Computed values

Ru₂W₂V₃Ta₅ (I4mm, No. 107) by r2SCAN+SOC => computed band gap 0.00 eV
Sn₂LaBaGe₂ (P3̄m1, No. 164) by AM05 => density of states within about 0.2 eV of the Fermi level 0.502 states/eV per atom
SrMgS2O8 (P-3m1) by PBEsol => bulk modulus 71 GPa
Sn2GeSi7 (Imm2) by PBEsol => volume 22.8 Å³/atom
InCsC₂S₆ (R3̄, No. 148) by WC => computed band gap 0.78 eV
Zn₅Zr (Cmmm, No. 65) by HISS (remark: without LO-TO splitting) => highest zone-center phonon 233 cm-1
C40 CrSi₂ by evGW@r2SCAN => computed band gap 0.56 eV [expt.: band gap 0.35 eV]
NiAs-type BaO (P63/mmc) by r²SCAN => lattice thermal conductivity across the c axis at 300 K 4.433 W/(m K) [expt.: BaO (Fm-3m): thermal conductivity 3 W/(m K) (ceramic, 298 K)]